{"compound": "Sr2PtZn", "space_group": "R3m", "method": "HSE06 hybrid DFT", "electronic density of states near the Fermi level (within about 0.2 eV) [states/eV per atom]": 0.539, "Fermi-surface average of vF [10⁵ m/s]": 4.879}
{"compound": "trigonal AlGaBAs3", "space_group": "No. 156", "system": "-1.5% equibiaxial strain in (0001)", "method": "DFT (PBEsol)", "cell volume per atom [Å³/atom]": 19.2}
{"compound": "TlSe-type InKS2", "method": "AM05", "electron band mass [mₑ]": 0.29}
{"compound": "AlBP2", "space_group": "P3m1", "system": "-2% uniaxial strain along [11-20]", "method": "HSE06 hybrid DFT", "calculated smallest valence-to-conduction band gap at the same k-point [eV]": 2.031}
{"compound": "AgCNS", "space_group": "C2/c", "method": "DFT (PBEsol)", "avg. NN distance (C) [angstrom]": 1.173}
{"compound": "rhombohedral InPd", "space_group": "No. 166", "method": "r2SCAN+SOC", "electronic density of states near the Fermi level (within about 0.2 eV) [states/eV per atom]": 0.378, "Fermi-surface average of vF [10⁵ m/s]": 8.617, "direction-averaged ωp [eV]": 7.114, "ab-plane unscreened plasma frequency [eV]": 6.361, "ωp ∥ c [eV]": 8.420, "orientation-averaged ρλ product [10⁻¹⁶ Ω m²]": 10.15}
{"compound": "monoclinic BiCdS2I", "space_group": "No. 12", "method": "HSE06 hybrid DFT", "cell volume per atom [Å³/atom]": 27.5}
{"compound": "orthorhombic AgRbO2", "space_group": "No. 47", "system": "at the lattice parameters of KAgO2", "method": "N12", "remark": "without LO-TO splitting", "ω_max(Γ) [cm⁻¹]": 582}
{"compound": "cubic ZrBa2GeO6", "space_group": "No. 225", "method": "DFT (PBEsol)", "Poisson's ratio νH in the Hill approximation": 0.249, "vL (polycrystal) [km s⁻¹]": 6.764, "polycrystalline transverse sound velocity [km s⁻¹]": 3.909, "θD from elastic constants [K]": 547.7}
{"compound": "rhombohedral SnNa2GeCl6", "space_group": "No. 146", "system": "-1% uniaxial deformation along [1-100]", "method": "r2SCAN meta-GGA", "remark": "doubtful: two programs disagree under PBEsol", "lattice constant c [angstrom]": 19.71}
{"compound": "monoclinic GaInNSb", "space_group": "No. 6", "method": "HSE06 hybrid DFT", "calculated bandgap [eV]": 0.00}
{"compound": "rhombohedral dilithium cyanamide (Li2CN2)", "space_group": "No. 166", "method": "r2SCAN0", "cell volume per atom [Å³/atom]": 10.4, "lab value": "Li2CN2 (I4/mmm): volume = 11.78 Å³/atom (diffraction)"}